| formula | symmetry | system | functional | atomic volume [Å^3/atom] | experimental value |
|---|---|---|---|---|---|
| ThTeS | P-62m | - | DFT-r2SCAN | 26.5 | - |
| K2PdC2 | P-3m1 | - | DFT-r2SCAN | 23.8 | - |
| KIr3O6 | P-31m | - | DFT-r2SCAN | 16.2 | - |
| Li6Mg6In6Te17Se | P1 | - | DFT-r2SCAN | 33.2 | - |
| Sc2NiRu | Fm-3m | - | DFT-r2SCAN | 15.9 | - |
| PdTi11O24 | C222 | - | r2SCAN+U | 11.5 | - |
| TlGaSe2 | I4/mcm | - | r2SCAN+rVV10 | 25.8 | volume 26.01 Å³/atom (diffraction) |
| CaNi2Si2 | I4/mmm | - | DFT-r2SCAN | 15.1 | - |
| SiO2 | R-3 | - | DFT-r2SCAN | 17.1 | SiO2 (P3121): volume 12.56 Å³/atom (diffraction) |
| Nb5C6 | Cmmm | - | DFT-r2SCAN | 12.0 | - |
| LiPdF6 | R-3 | - | r2SCAN+rVV10 | 11.1 | - |
| Na22Ge4S9 | P1 | - | DFT-r2SCAN | 25.4 | - |
| LiMgAlP2 | Pna2_1 | - | DFT-r2SCAN | 18.8 | - |
| PbBi30TcSe40S8 | P1 | - | r2SCAN+rVV10 | 29.6 | - |
| SrIr2O6 | P-31m | - | DFT-HSE06 | 14.0 | - |
| Ag32AsO16N15S8 | P1 | - | r2SCANh | 15.5 | - |
| BiHf8Zr7O32 | P1 | - | DFT-r2SCAN | 11.8 | - |
| YSi | Pnma | - | DFT-r2SCAN | 21.7 | - |
| Ti2NbIn2N2 | R3m | - | DFT-r2SCAN | 14.4 | - |
| Sn3N4 | I-43d | - | DFT-HSE06 | 14.8 | - |
| Ga2O3 | R-3m | spin-restricted | r2SCAN+rVV10 | 10.7 | Ga2O3 (C2/m): volume 10.44 Å³/atom (273 K, diffraction) |
| Sc6Ni3Zn2 | I4/mmm | - | DFT-r2SCAN | 17.5 | - |
| ZnBeS2 | R3m | - | r2SCANh | 17.0 | - |
| Na2AlO2 | R-3m | - | DFT-r2SCAN | 12.5 | - |